Computed values

[r2SCAN] W2TiN3 (#155): N(E) within ~0.4 eV of E_F = 0.325 states/eV per atom
[HSE06] ZnCr2B (#194): second-order elastic constant C33 = 250.2 GPa, second-order elastic constant C44 = 125.5 GPa, Poisson's ratio ν_H in the Hill approximation = 0.243, aggregate compressional wave velocity V_P = 6.907 km/s, isotropic aggregate V_S = 4.025 km/s, Debye temperature from elastic wave velocities = 594.4 K
[MACE-MPA-0 (machine-learned potential)] VNb3 (Fm-3m): second-order elastic constant C11 = 236.6 GPa, second-order elastic constant C12 = 111.2 GPa, second-order elastic constant C44 = -5.57 GPa
[PBEsol] Mo2N (#194): N(E) within ~0.2 eV of E_F = 0.811 states/eV per atom, orientationally averaged unscreened plasma frequency = 5.485 eV, ω_p (basal plane) = 5.260 eV, Drude ħω_p (c-axis component) = 5.911 eV, orientationally averaged ρλ figure of merit = 6.873 10⁻¹⁶ Ω m², basal-plane resistivity scaling figure of merit (ρ_0λ) = 7.660 10⁻¹⁶ Ω m²
[HSE06] Pt2ScSi2 (#12): N(E) within ~0.2 eV of E_F = 0.250 states/eV per atom, Hill-averaged shear modulus G_H = 68.44 GPa, E_Hill = 181.3 GPa, Poisson's ratio ν_H in the Hill approximation = 0.325, aggregate compressional wave velocity V_P = 5.149 km/s, isotropic aggregate V_S = 2.623 km/s
[r2SCAN] Ru2LaSiAs (#107), (001)-plane biaxial strain: -0.5%: ε_⊥ (normal to the (001) plane) = 0.491 %
[rVV10] Ge3S3SeTe2 (#157): cell volume per atom = 24.2 Å^3/atom
[PBEsol+D3] SrAsH (#160): lowest Γ-point phonon frequency excluding acoustic modes (imaginary reported as negative) = 126.8 cm^-1
[PBEsol] Cu2PdCoN (#123) (remark: without LO-TO splitting): highest-frequency Γ mode without LO–TO splitting = 684 cm^-1
[M11] TiZnO3 (#62): calculated minimum direct energy gap = 9.520 eV; vs experimental value: TiZnO3 (R-3): band gap = 3.1 eV
[BEEF-vdW] Ti3Pd2 (I4/mmm): calculated energy gap = 0.00 eV
[HISS] WSn (I4/mmm): calculated energy gap = 0.00 eV
[SCAN+rVV10] LiSi2P3 (Imm2), +2.25% shear strain between [001] and [100]: strain energy E_s = 1.660 meV atom⁻¹, shear stress τ = 1.027 GPa
[TASK] Ga2MgSe4 (#227), using the MgSc2Se4 cell parameters: calculated minimum direct energy gap = 1.668 eV; vs experimental value: unstrained Ga2MgSe4 (defect chalcopyrite-like, tetragonal, I-4): band gap = 2.96 eV (powder, 300 K, UV-Vis-NIR diffuse reflectance)
[HSE06] CdAu2SiSe3Te (#8): cell volume per atom = 26.6 Å^3/atom
[r2SCAN] InKCs2Br2Cl2 (#10): m_e* = 0.70 m0
[HSE12] Ti3AuAl2 (P4/mmm): lowest Γ-point phonon frequency excluding acoustic modes (imaginary reported as negative) = 89.91 cm^-1
[LDA] CuSrSb (#187): formation energy per atom = -0.71 eV atom⁻¹
[SevenNet-0 (machine-learned potential)] Ta5TiC3 (#146) (remark: without LO-TO splitting): highest-frequency Γ mode without LO–TO splitting = 625 cm^-1
[HSE06] Pb4Sr2Te5S (#12), using the Sr2Sn4Te5S cell parameters: mean NN distance = 3.099 Å, mean distance between the lead site and the 6 closest atoms = 3.181 Å
[HISS] MnScAsO (#129), (001)-plane biaxial strain: +1%: calculated energy gap = 0.00 eV
[PBEsol] GaF3 (R-3c): formation energy per atom = -2.63 eV atom⁻¹; vs experimental value: formation enthalpy = -1163 kJ/mol (298 K)
[PBEsol+DMFT] AlTi3 (#194): largest screened d-shell local moment in the paramagnetic phase = 0.166 μB, maximum instantaneous local moment of a d shell = 1.672 μB, quasiparticle mass renormalisation = 1.229
[PBEsol] InCuAuZr (#216), using the ZrIrCuIn cell parameters: N(E) within ~0.2 eV of E_F = 0.343 states/eV per atom, Fermi velocity averaged over the Fermi surface = 6.637 10⁵ m/s, orientationally averaged unscreened plasma frequency = 5.144 eV, orientationally averaged ρλ figure of merit = 13.46 10⁻¹⁶ Ω m²